Computed values

With r2SCANh, we obtain for MgCu2-type CePt₂ an enthalpy of formation of -1.28 eV/atom. Calculations on Ti₃O₅(OH)₂ (space group No. 12) with B3LYP yield an enthalpy of formation of -2.72 eV/atom. Calculations on Pb2NbO2(SeO3)2Cl (space group P21) with r2SCANh yield an enthalpy of formation of -1.56 eV/atom. With PBE+D3, we obtain for monoclinic LaPO₄ an enthalpy of formation of -3.09 eV/atom. Measurements on it find a formation enthalpy of -1994 kJ/mol (powder, 298 K, oxide melt solution calorimetry). With MS2, we obtain for cattierite (CoS₂) an enthalpy of formation of -0.47 eV/atom. Measurements on it find a formation enthalpy of -140.2 kJ/mol (cattierite, 298 K). Calculations on CrC₆O₆ (space group No. 62) with DFT-r2SCAN yield an enthalpy of formation of -0.76 eV/atom. Calculations on YAG (Y₃Al₅O₁₂) (space group No. 230) with revPBE+D3 yield an enthalpy of formation of -3.25 eV/atom. In the lab, it shows a formation enthalpy of -7177 kJ/mol (298 K, calorimetry). With PET-MAD (a learned potential that was trained on r2SCAN), at its own relaxed structure and not DFT's, we obtain for CsCl-type TiOs an enthalpy of formation of -0.83 eV/atom.